Computed values

Crystal & Space group & System & Functional & Remark & Result & experiment \\
\hline
MgO (magnesium monoxide) & Fm-3m, No. 225 & under +3% shear between [110] and [001] & DFT-PBEsol & - & bulk modulus K 158 GPa & unstrained MgO (periclase, Fm-3m): bulk modulus = 163 GPa (adiabatic) \\
ordered CaSe$_{0.5}$S$_{0.5}$ & P4/mmm, No. 123 & - & DFT (LDA) & - & electron band mass 0.37 m_0 & - \\
δ′-NbN & P63/mmc & - & DFT-PBEsol & - & basal-plane resistivity scaling figure of merit (ρ$_{0λ}$) 24.02 10⁻¹⁶ Ω m²; product of resistivity and electron mean free path along the c direction 16.23 10⁻¹⁶ Ω m² & - \\
Mg$_{3}$NF$_{3}$ & Pm-3m, No. 221 & biaxially strained by +2.4% in the (111) plane & DFT-PBE & without LO-TO splitting & ω$_{max}$(Γ) 542 cm-1 & - \\
K4BrF3 & Pm-3m & - & PET-OMAD-S (machine-learned potential) & - & V/N 24 A^3/atom & - \\
TiRhAl$_{2}$ & P-6m2, No. 187 & - & PET-MAD-S 1.6 (machine-learned potential) & - & lowest optical phonon frequency at Γ (imaginary shown as negative) 120.8 cm-1 & - \\
NaCl-type lutetium monosulfide & - & - & DFT-PBEsol & - & average DOS within approximately ±0.2 eV of the Fermi level 0.404 states/eV per atom; average Fermi velocity 9.639 10⁵ m/s; Drude ħω_p (rms average over x, y and z) 7.418 eV; orientation-averaged ρλ product 9.194 10⁻¹⁶ Ω m² & - \\
hexagonal close-packed titanium & - & - & DFT-PBEsol & - & ρ(300 K) 51 micro-ohm cm & resistivity = 39 μΩ cm (polycrystal, 273 K, handbook value) \\